Computed values

## Ni3Pt (space group Pm-3m), on the lattice of Ni3Fe
revPBE results
density of states within about 0.2 eV of the Fermi energy: 1.520 states/eV per atom
spin polarisation near the Fermi level: -68.16 %
maximum spin magnetic moment on a single atom: 0.715 Bohr magnetons

## MnCoPtNi (space group Imma), -1% biaxial strain in the (001) plane
PBEsol results
density of states within about 0.2 eV of the Fermi energy: 1.221 states/eV per atom
spin polarisation near the Fermi level: -3.53 %
maximum spin magnetic moment on a single atom: 2.947 Bohr magnetons
strain energy: 3.972 meV atom⁻¹
mean in-plane stress σ∥ (positive = tensile): -4.603 GPa

## TaCo2Al (space group P4/mmm)
PW91 results
density of states within about 0.2 eV of the Fermi energy: 0.843 states/eV per atom
⟨vF⟩: 2.701 10⁵ m/s

## Sr2PdWO6 (space group Fm-3m), constrained to the Sr2NiWO6 lattice
r2SCAN results
density of states within about 0.2 eV of the Fermi energy: 0.277 states/eV per atom

## chromium nitride (space group P-6m2), constrained to the WN lattice
LDA results
density of states within about 0.2 eV of the Fermi energy: 0.888 states/eV per atom
⟨vF⟩: 2.791 10⁵ m/s
spin polarisation near the Fermi level: -5.05 %
maximum spin magnetic moment on a single atom: 0.149 Bohr magnetons
experiment: unstrained CrN (orthorhombic, Pnma): ordered moment 2.4 μB (for Cr)

## AgPb3 (space group I4/mmm), -0.75% biaxial strain in the (100) plane
PBE results
density of states within about 0.2 eV of the Fermi energy: 0.434 states/eV per atom
⟨vF⟩: 9.557 10⁵ m/s
strain energy: 0.337 meV atom⁻¹
mean in-plane stress σ∥ (positive = tensile): -0.207 GPa

## δ-titanium nitride, uniaxially strained by +0.75% along [110]
r2SCAN results
density of states within about 0.2 eV of the Fermi energy: 0.398 states/eV per atom
⟨vF⟩: 7.439 10⁵ m/s

## cobalt(II) selenide (space group P63/mmc), P = 3 GPa
PBEsol results
density of states within about 0.2 eV of the Fermi energy: 0.901 states/eV per atom
⟨vF⟩: 3.604 10⁵ m/s

## orthorhombic copper germanium selenide, under biaxial strain of -0.5% in the (001) plane
WC results
density of states within about 0.2 eV of the Fermi energy: 0.149 states/eV per atom

## KSrNbBiO6 (space group F-43m)
AM05 results
density of states within about 0.2 eV of the Fermi energy: 0.178 states/eV per atom

## SnGe (space group I-4m2)
LAK results
density of states within about 0.2 eV of the Fermi energy: 0.384 states/eV per atom
⟨vF⟩: 13.17 10⁵ m/s

## In2GaS3 (space group Immm)
r2SCAN results
density of states within about 0.2 eV of the Fermi energy: 0.273 states/eV per atom

## silver (space group C2/m), under biaxial strain of +2.4% in the (001) plane
SCC-DFTB (tight binding) results
density of states within about 0.2 eV of the Fermi energy: 0.339 states/eV per atom
⟨vF⟩: 11.64 10⁵ m/s
strain energy: 1.610 meV atom⁻¹
mean in-plane stress σ∥ (positive = tensile): 0.526 GPa

## GaGeN2 (space group P63/mmc)
PBEsol results
density of states within about 0.2 eV of the Fermi energy: 0.340 states/eV per atom

## rock-salt LaP (space group Fm-3m)
PBE results
remark: doubtful
density of states within about 0.2 eV of the Fermi energy: 0.104 states/eV per atom

## rock-salt ZrN (space group Fm-3m)
PBE results
density of states within about 0.2 eV of the Fermi energy: 0.332 states/eV per atom
⟨vF⟩: 10.21 10⁵ m/s
G_VRH: 155.5 GPa
E_VRH: 386.8 GPa
elastic stiffness c11: 541.5 GPa
elastic stiffness c12: 106.0 GPa
experiment: shear modulus 159 GPa (NaCl type), Young's modulus 392 GPa (polycrystal, sound velocity), C11 471 GPa (295 K, neutron scattering), C12 88 GPa (rock salt)

## ordered Hg0.5Zn0.5 (space group P4/mmm)
PBE results
density of states within about 0.2 eV of the Fermi energy: 0.302 states/eV per atom
G_VRH: 5.62 GPa
E_VRH: 16.17 GPa
elastic stiffness c11: 43.98 GPa
elastic stiffness c12: 37.22 GPa
elastic stiffness c13: 38.06 GPa

## Co3Cu2 (space group P3m1), under biaxial strain of +1% in the (0001) plane
PBEsol results
density of states within about 0.2 eV of the Fermi energy: 0.854 states/eV per atom
spin polarisation near the Fermi level: -59.90 %
maximum spin magnetic moment on a single atom: 1.618 Bohr magnetons

## NiFe (space group R-3m)
PBEsol results
density of states within about 0.2 eV of the Fermi energy: 0.896 states/eV per atom
⟨vF⟩: 3.517 10⁵ m/s
spin polarisation near the Fermi level: -46.13 %
maximum spin magnetic moment on a single atom: 2.447 Bohr magnetons
experiment: Fe0.5Ni0.5 (alloy, Fm-3m): ordered moment 2.54 μB (single crystal, for Fe, 300 K, disordered, neutron scattering)

## ordered W0.5Mo0.5Ru3 (space group P-6m2), under biaxial strain of +3% in the (0001) plane
PBE results
density of states within about 0.2 eV of the Fermi energy: 1.049 states/eV per atom

## TaPbSe2 (space group P-6m2)
PBE results
density of states within about 0.2 eV of the Fermi energy: 0.362 states/eV per atom
⟨vF⟩: 5.154 10⁵ m/s

## ordered IrGe0.25Si0.75 (space group R3)
PBEsol results
remark: doubtful
density of states within about 0.2 eV of the Fermi energy: 0.099 states/eV per atom

## ordered W0.5Mo0.5 (space group Cmmm), +2% biaxial (001) strain at constant perpendicular cell length
PBE results
remark: doubtful: the k-mesh, or the interpolation on it, may be too coarse
density of states within about 0.2 eV of the Fermi energy: 0.559 states/eV per atom

## CoNiGe2 (space group Pmn21), shear strain of +6.75% between the [001] and [010] directions
rSCAN results
density of states within about 0.2 eV of the Fermi energy: 0.329 states/eV per atom